DFT results

| Formula | Symmetry | System | Method | Remark | Calculated band gap [eV] | observed |
|---|---|---|---|---|---|---|
| CdCl3K | Pm-3m | - | vdW-DF-C09 | - | 1.79 | - |
| MoS4W | P-3m1 | - | DFT-PBE | - | 0.77 | MoS4W (alloy, P63/mmc): band gap 1.4 eV (photoluminescence at ambient conditions) |
| As4MoNb | Cm | +2.4% [010] uniaxial strain, lateral dimensions fixed | DFT-r2SCAN | - | 0.00 | - |
| Fe2Ge2MnPt | P3m1 | - | r2SCAN+rVV10 | - | 0.00 | - |
| AlAs2B | P-6m2 | - | DFT (LDA) | - | 0.37 | - |
| As5GaIn4 | R3m | - | DFT-HSE06 | - | 0.37 | In0.8Ga0.2As (alloy, zinc blende, F-43m): band gap 0.52 eV (film, 300 K, photoluminescence) |
| Pt3S2Se4 | R3 | (0001) plane strained biaxially by -1% | PBE+D3(BJ) | - | 0.00 | - |
| cubic Na2O4W | - | +2.4% biaxial strain in (001), no Poisson relaxation | HSE06@PBE | - | 6.29 | - |
| GaAlBAs3 | P63mc | - | DFT-HSE06 | - | 0.00 | - |
| orthorhombic tridymite (O2Si) | C2221 | +1.5% [100] uniaxial strain, lateral dimensions fixed | HSE06@PBE | - | 7.31 | unstrained O2Si (amorphous): band gap 9.1 eV |
| WMoTe4 | P-6m2 | at 2 GPa | GW (G0W0@PBE) | - | 0.87 | - |
| GeSi5 | I-4m2 | - | TPSS | - | 0.61 | - |
| MgZnO2 | Cm | +3% uniaxial strain along [010] | r2SCAN+rVV10 | - | 2.22 | Mg0.5Zn0.5O (alloy): band gap 4.5 eV (film, metastable solid solution) |
| BaHf2O6Sr | P4/mmm | (110) plane strained biaxially by -3% | HSE06@PBE | - | 5.23 | - |
| O3PbTi | P4mm | (100) plane strained biaxially by +3.6% | rSCAN | - | 1.91 | - |
| Al2GaP3 | I-4m2 | - | GW (G0W0@PBE) | - | 2.25 | - |
| O9Pb3Sn2Zr | Pmm2 | with the lattice vectors of Pb3ZrTi2O9 | DFT-PBE | - | 1.72 | - |
| SSeSn2 | P4/mmm | with the lattice vectors of Pb2SSe | DFT-PBEsol | - | 0.00 | - |
| KLuAg8Sb4 | C2/m | at 4.5 GPa | DFT-PBE | - | 0.00 | - |
| CuPt-ordered AlAs2Ga | - | - | PBE0@PBE | - | 1.98 | - |
| TlGaSeTe | R3m | +3.6% shear strain between [1-100] and [0001] | HSE06@PBE | doubtful: the step to a band edge, which was taken from another method's bands, may not hold here | 0.19 | - |
| MgO3Ta | Pm-3m | - | DFT-r2SCAN | - | 0.00 | - |
| PbO | P4/nmm | - | HSE06+SOC | - | 1.89 | band gap 1.96 eV (α, direct) |
| Cl8ScTa | P2 | (001) plane strained biaxially by +1% | DFT-HSE06 | - | 3.16 | - |